ordered Mg$_{0.5}$Zn$_{0.5}$S$_{0.5}$Se$_{0.5}$ (space group P3m1, trigonal)
functional: DFT-PBEsol
calculated band gap: 1.6 eV

rock salt zinc sulfide
functional: LDA (VWN)
remark: doubtful
density of states within about 0.2 eV of the Fermi level: 0.157 states/eV per atom

ordered Ge$_{0.25}$Si$_{0.75}$ (space group R3m, rhombohedral)
functional: DFT (LDA)
remark: doubtful: it includes the strain energy of another functional's geometry
formation energy: 0.0 eV/atom

body-centered tetragonal indium, at 2 GPa
functional: r2SCAN+rVV10
volume: 25 Å³/atom
experiment: In (I4/mmm) at ambient pressure: volume 25.49 Å³/atom (diffraction)

NiAs-type SnCu (space group P6$_3$/mmc, hexagonal), (0001) in-plane biaxial strain of +1.2%
functional: SevenNet-l3i5 (machine-learned potential)
energy relative to the unstrained cell: 1.940 meV/atom
mean in-plane stress, positive in tension: 1.320 GPa

SrGaSiH (space group P3m1, trigonal), (0001) in-plane biaxial strain of +1%
functional: PBEsol on HSE06 bands + SOC
electron mobility at 300 K (mean over directions): 247.4 cm²/(V s)
electron mobility at 300 K (in the strained plane, on average): 324.6 cm²/(V s)
electron mobility at 300 K (normal to the strained plane): 92.82 cm²/(V s)
hole mobility at 300 K (mean over directions): 275.7 cm²/(V s)
hole mobility at 300 K (in the strained plane, on average): 303.1 cm²/(V s)
hole mobility at 300 K (normal to the strained plane): 221.0 cm²/(V s)

Ga2AlP3 (space group I-4m2)
functional: DFT (LDA)
volume: 20 Å³/atom

fluorite cadmium fluoride (space group Fm$\bar{3}$m, cubic), [001] axis strained uniaxially by -1%
functional: DFT-PBE
volume: 14 Å³/atom
experiment: unstrained CdF2 (Fm-3m): volume 13.03 Å³/atom (diffraction)

CaAl$_2$Ga$_2$ (space group P$\bar{3}$m1, trigonal)
functional: DFT-r2SCAN
remark: without LO-TO splitting
highest zone-center phonon: 260 cm-1

ScNi$_2$Sn (space group Fm$\bar{3}$m, cubic), at the lattice parameters of ScNi$_2$Ga
functional: DFT (LDA)
density of states within about 0.2 eV of the Fermi level: 0.560 states/eV per atom
mean Fermi velocity: 3.881 10⁵ m/s
largest spin moment on one atom: 0.000 μB

ordered Sn$_{0.25}$Si$_{0.25}$Ge$_{0.5}$ (space group P$\bar{4}$m2, tetragonal)
functional: DFT (LDA)
formation energy: 0.1 eV/atom

Pd$_2$AuInSn (space group P3m1, trigonal)
functional: DFT-PBEsol
lowest optical phonon at the zone centre (negative if imaginary): 64.68 cm⁻¹
resistivity from phonons at 300 K (in the basal plane): 13.85 μΩ cm
resistivity from phonons at 300 K (along c): 31.38 μΩ cm
electron-phonon coupling constant λ: 0.524
electrons' mean free path at 300 K: 7.292 nm

antifluorite lithium telluride, [111] axis strained uniaxially by -1.2%
functional: DFT-PBEsol
bulk modulus: 28 GPa

Y$_3$Ag$_2$Ir (space group P$\bar{3}$m1, trigonal)
functional: DFT-PBEsol
density of states within about 0.4 eV of the Fermi level: 0.640 states/eV per atom
shear modulus (Hill average): 36.14 GPa
Young's modulus (Hill average): 96.35 GPa
highest zone-centre vibration of the computed cell: 172.7 cm⁻¹
energy of mixing from YIr and YAg in the Pm-3m structure: -32.50 meV/atom
Poisson's ratio (Hill average): 0.333

germanium (Ge), (001) in-plane biaxial strain of +1.5%
functional: Tersoff (force field)
energy relative to the unstrained cell: 4.761 meV/atom
mean in-plane stress, positive in tension: 2.200 GPa

LiGa3 (space group Pm-3m)
functional: PET-OMAD-S (machine-learned potential)
bulk modulus: 65 GPa